Simulation summary

HSE06 hybrid DFT run on fluorite-type SrCl2 in Fm-3m, +2.4% biaxial strain in the (111) plane, other dimensions held finished: theoretical smallest direct gap = 6.619 eV; vs expt.: unstrained SrCl2 (Fm-3m): band gap 7.5 eV (Cl K and L2)
HSE06 hybrid DFT run on In2BAlSb2P2 in P1 finished: theoretical smallest direct gap = 0.948 eV, m_h* (harmonic average over directions) = 0.153 mₑ
r2SCAN meta-GGA run on trigonal hafnium carbide Hf2C in #164 finished: near-Fermi-level density of states (DOS, window half-width ≈ 0.2 eV) = 0.618 states/eV per atom, ⟨v_F⟩ = 3.662 10⁵ m/s
MGGAC run on La2Se3 in C2/m finished: theoretical smallest direct gap = 2.502 eV; vs expt.: La2Se3 (I-43d): band gap 2.3 eV
DFT-LDA run on monoclinic Ge3PbC4 in #6 finished: mean atomic volume = 14 Å³ per atom
DFT-LDA run on rhombohedral intermetallic PbSn in #166, -3% [1-100] uniaxial strain finished: lowest zone-center optical phonon frequency (negative if imaginary) = 22.19 cm-1
BLYP run on tetragonal lead cadmium telluride Pb4CdTe5 in #87 finished: ΔE_f = -0.4 eV per atom
GGA-PBEsol run on TiNbO4 in I-4m2 finished: lowest zone-center optical phonon frequency (negative if imaginary) = 126.5 cm-1